Simulation summary

crystal, space group, case, expt., theory, remark, result
hafnium tungsten carbide HfWC, P3m1, -, -, PET-MAD-S 1.6 (machine-learned potential), -, arithmetic mean of the Voigt and Reuss shear moduli 111.0 GPa; Young's modulus E in the Hill approximation 287.4 GPa; c11 416.6 GPa; c12 124.8 GPa; c13 147.6 GPa; c33 432.0 GPa
titanium molybdenum carbide TiMoC, I4̄m2, -, -, PET-MAD-S 1.6 (machine-learned potential), -, arithmetic mean of the Voigt and Reuss shear moduli 103.6 GPa; Young's modulus E in the Hill approximation 263.8 GPa; c11 457.5 GPa; c12 102.2 GPa; c13 102.0 GPa; c33 266.8 GPa
Zn3STe2, I-4m2, -, -, Stillinger-Weber (force field), -, arithmetic mean of the Voigt and Reuss shear moduli 29.18 GPa; Young's modulus E in the Hill approximation 77.66 GPa; c11 133.7 GPa; c12 51.25 GPa; c13 58.42 GPa; c33 92.84 GPa
rock-salt silver monobromide, Fm3̄m, at a pressure of 6 GPa, "AgBr (Fm-3m) at ambient pressure: shear modulus 8.8 GPa, Young's modulus 25.3 GPa; AgBr (cubic, Fm-3m) at ambient pressure: C11 56.3 GPa (single crystal, 298 K); AgBr (rock-salt, Fm-3m) at ambient pressure: C12 33 GPa (single crystal, 300 K), C44 7.2 GPa (single crystal, 300 K)", PBEsol, -, arithmetic mean of the Voigt and Reuss shear moduli 12.18 GPa; Young's modulus E in the Hill approximation 34.84 GPa; c11 136.4 GPa; c12 56.46 GPa; c44 3.87 GPa
hcp scandium, -, -, "shear modulus 29.1 GPa (α, close-packed hexagonal, 300 K), Young's modulus 74.4 GPa (α, 300 K), C11 99.3 GPa (295 K, measured values compiled by Hearmon), C12 39.7 GPa (hexagonal, single crystal, 298 K), C13 29.4 GPa (α, close-packed hexagonal, single crystal, 300 K), C33 107 GPa (hcp, 300 K)", PET-MAD-S 1.6 (machine-learned potential), -, arithmetic mean of the Voigt and Reuss shear moduli 34.81 GPa; Young's modulus E in the Hill approximation 84.09 GPa; c11 97.11 GPa; c12 26.80 GPa; c13 24.16 GPa; c33 88.16 GPa
chalcopyrite AgAlS2, I-42d, -, -, PBEsol, -, arithmetic mean of the Voigt and Reuss shear moduli 21.15 GPa; Young's modulus E in the Hill approximation 57.98 GPa; c11 95.47 GPa; c12 66.18 GPa; c13 65.08 GPa
hawleyite (cadmium monosulfide), -, -, "CdS (hexagonal, P63mc): shear modulus 15 GPa (293 K, polycrystal average from single-crystal data), Young's modulus 42 GPa (polycrystal, 293 K), Poisson's ratio 0.38 (polycrystal, 293 K)", PBEsol, -, arithmetic mean of the Voigt and Reuss shear moduli 17.33 GPa; Young's modulus E in the Hill approximation 47.56 GPa; c11 74.44 GPa; c12 55.64 GPa; c44 26.09 GPa; ν_VRH 0.372
KSnP, P63mc, -, -, PET-OMAD-S+D3(BJ) (machine-learned potential), -, arithmetic mean of the Voigt and Reuss shear moduli 18.57 GPa; Young's modulus E in the Hill approximation 47.20 GPa; c11 61.26 GPa; c12 25.01 GPa; c13 23.62 GPa; c33 45.16 GPa
sodium lithium sulfide Na₅LiS₃, Imm2, -, -, PBEsol, -, arithmetic mean of the Voigt and Reuss shear moduli 14.75 GPa; Young's modulus E in the Hill approximation 38.11 GPa; highest Γ-point phonon frequency of the simulation cell 294.4 cm^-1; Li₂S–Na₂S mixing energy (Fm3̄m endmembers as reference) 28.70 meV per atom; ν_VRH 0.292; longitudinal wave speed c_L in a polycrystal 5.208 km s⁻¹
Ti-Cu-Al compound TiCuAl, I4mm, -, -, MACE-MPA-0 (machine-learned potential), -, arithmetic mean of the Voigt and Reuss shear moduli 65.80 GPa; Young's modulus E in the Hill approximation 168.6 GPa; c11 178.0 GPa; c12 96.26 GPa; c13 102.8 GPa; c33 199.6 GPa
zinc-blende boron monophosphide, F4̄3m, ε_biax = -3% in the (001) plane, "unstrained BP (F-43m): shear modulus 136 GPa, Young's modulus 324 GPa, Poisson's ratio 0.19", PBEsol, -, arithmetic mean of the Voigt and Reuss shear moduli 172.6 GPa; Young's modulus E in the Hill approximation 402.5 GPa; E(ε) − E(0) 26.91 meV per atom; half-trace of the in-plane stress tensor (compression negative) -12.98 GPa; ν_VRH 0.166
Ta₂WCN₂, P6̄m2, -, -, PET-MAD-S 1.6 (machine-learned potential), -, arithmetic mean of the Voigt and Reuss shear moduli 182.0 GPa; Young's modulus E in the Hill approximation 448.0 GPa; c11 513.6 GPa; c12 169.7 GPa; c13 122.0 GPa; c33 647.0 GPa
ordered InSb₀.₅P₀.₅, P4̄m2, -, -, PET-OMAD-S (machine-learned potential), -, arithmetic mean of the Voigt and Reuss shear moduli 23.15 GPa; Young's modulus E in the Hill approximation 60.34 GPa; highest Γ-point phonon frequency of the simulation cell 285.5 cm^-1; InP–InSb mixing energy (F4̄3m endmembers as reference) 42.96 meV per atom; ν_VRH 0.303; longitudinal wave speed c_L in a polycrystal 3.916 km s⁻¹
ordered BeTe₀.₇₅Se₀.₂₅, P4̄3m, -, -, PBEsol, -, arithmetic mean of the Voigt and Reuss shear moduli 43.17 GPa; Young's modulus E in the Hill approximation 105.8 GPa; highest Γ-point phonon frequency of the simulation cell 561.8 cm^-1; BeTe–BeSe mixing energy (F4̄3m endmembers as reference) 26.03 meV per atom; ν_VRH 0.225; longitudinal wave speed c_L in a polycrystal 4.942 km s⁻¹
TaNbN2, P-6m2, -, -, PET-OMat-S (machine-learned potential), -, arithmetic mean of the Voigt and Reuss shear moduli 218.0 GPa; Young's modulus E in the Hill approximation 536.4 GPa; c11 615.6 GPa; c12 192.0 GPa; c13 151.7 GPa; c33 770.8 GPa
NbFeSb, F-43m, -, -, PBEsol, -, arithmetic mean of the Voigt and Reuss shear moduli 87.24 GPa; Young's modulus E in the Hill approximation 226.0 GPa; c11 341.8 GPa; c12 105.2 GPa; c44 71.01 GPa; ν_VRH 0.295
rock-salt caesium bromide, Fm3̄m, -, "CsBr (Pm-3m): shear modulus 9 GPa (polycrystal, 260 K, Hill average computed from single-crystal elastic constants), Young's modulus 22.7 GPa (polycrystal, 260 K, Hill average computed from single-crystal elastic constants)", PET-OMAD-S (machine-learned potential), -, arithmetic mean of the Voigt and Reuss shear moduli 5.51 GPa; Young's modulus E in the Hill approximation 14.36 GPa; c11 28.60 GPa; c12 3.80 GPa; c44 2.98 GPa; highest Γ-point phonon frequency of the simulation cell 73.07 cm^-1
ordered Sc₀.₅Al₀.₅N, P3m1, -, -, PBE, -, arithmetic mean of the Voigt and Reuss shear moduli 64.47 GPa; Young's modulus E in the Hill approximation 170.0 GPa; c11 261.7 GPa; c12 115.5 GPa; c13 121.1 GPa
ordered Ga₀.₇₅Al₀.₂₅P, P3m1, -, -, PET-OMAD-S (machine-learned potential), -, arithmetic mean of the Voigt and Reuss shear moduli 43.44 GPa; Young's modulus E in the Hill approximation 110.0 GPa; c11 141.2 GPa; c12 54.61 GPa; c13 36.90 GPa; c33 165.1 GPa
alpha-GeTe, R3m, at 4.5 GPa, "GeTe (R3m) at ambient pressure: shear modulus 20 GPa (resonant ultrasound spectroscopy at room temperature); GeTe (rhombohedral, R3m) at ambient pressure: Young's modulus 58.5 GPa (ceramic, 300 K, derived from ultrasonic sound velocities)", PET-OMAD-S (machine-learned potential), doubtful, arithmetic mean of the Voigt and Reuss shear moduli 34.06 GPa; Young's modulus E in the Hill approximation 88.86 GPa; c11 122.2 GPa; c12 40.00 GPa; c13 65.92 GPa; c33 93.93 GPa
MgZnSSe, P3m1, ε_biax = -1% in the (0001) plane, -, PBEsol, -, arithmetic mean of the Voigt and Reuss shear moduli 21.13 GPa; Young's modulus E in the Hill approximation 57.03 GPa; c11 92.54 GPa; c12 49.27 GPa; c13 42.07 GPa
cubic zinc monoselenide, -, ε_biax = +1% in the (110) plane, "unstrained ZnSe (F-43m): shear modulus 28.5 GPa (polycrystal), Young's modulus 71 GPa (Kodak Irtran 4), Poisson's ratio 0.29", PBEsol, -, arithmetic mean of the Voigt and Reuss shear moduli 28.66 GPa; Young's modulus E in the Hill approximation 74.53 GPa; E(ε) − E(0) 1.228 meV per atom; half-trace of the in-plane stress tensor (compression negative) 1.149 GPa; ν_VRH 0.300
beryllium zinc selenide BeZnSe₂, P4̄m2, -, -, PBEsol, -, arithmetic mean of the Voigt and Reuss shear moduli 38.32 GPa; Young's modulus E in the Hill approximation 97.74 GPa; highest Γ-point phonon frequency of the simulation cell 518.7 cm^-1; ZnSe–BeSe mixing energy (F4̄3m endmembers as reference) 25.09 meV per atom; ν_VRH 0.275; longitudinal wave speed c_L in a polycrystal 4.997 km s⁻¹
AlSb (aluminium antimonide), F4̄3m, -, "shear modulus 32.5 GPa (isotropic average), Young's modulus 83 GPa (polycrystal, 298 K), C11 89.39 GPa (sphalerite, 300 K, ultrasonic wave propagation), C12 43.41 GPa (single crystal, 298 K), C44 41.6 GPa (cubic ZnS structure), Poisson's ratio 0.268 (isotropic average of measured elastic constants)", PBEsol, -, arithmetic mean of the Voigt and Reuss shear moduli 28.80 GPa; Young's modulus E in the Hill approximation 73.34 GPa; c11 80.58 GPa; c12 40.62 GPa; c44 36.80 GPa; ν_VRH 0.273